{"formula": "Sc2InAl2N5", "sg": "C2/c", "xc": "GGA-PBEsol", "calculated E_gap [eV]": 1.51}
{"formula": "monoclinic In1 N3 Sc2", "sg": "C2/m", "case": "shear strain of +5.4% between the [010] and [001] directions", "xc": "RPBE", "calculated E_gap [eV]": 1.29}
{"formula": "tetragonal Hf3 O8 Zr1", "sg": "P-42m", "xc": "HSE06@PBE", "calculated E_gap [eV]": 6.38}
{"formula": "tetragonal Ge1 La1 O8 Si1 Ta1", "sg": "I-4m2", "xc": "HSE06 hybrid DFT", "calculated E_gap [eV]": 4.62}
{"formula": "tetragonal barium iron niobate (Ba2FeNbO6)", "sg": "P4/mmm", "case": "+1.5% biaxial strain parallel to (001), zero out-of-plane strain", "xc": "GGA-PBE", "calculated E_gap [eV]": 0.00}
{"formula": "wurtzite silicon carbide", "case": "(0001)-plane biaxial strain: +0.75%", "xc": "GGA-PBE", "calculated E_gap [eV]": 2.39, "measured": "unstrained SiC (2H, P63mc): band gap = 3.2 eV"}
{"formula": "rhombohedral Al1 Ga1 O3", "sg": "R3m", "case": "(11-20)-plane biaxial strain: -0.8%", "xc": "HSE06@PBE", "calculated E_gap [eV]": 4.74, "measured": "Al1 Ga1 O3 (alloy, R-3c): band gap = 6.45 eV (film, XPS energy-loss onset)"}
{"formula": "Cd3Se2Te", "sg": "Cmc21", "case": "+2% biaxial strain in the (010) plane", "xc": "HSE06@PBE", "calculated E_gap [eV]": 1.03}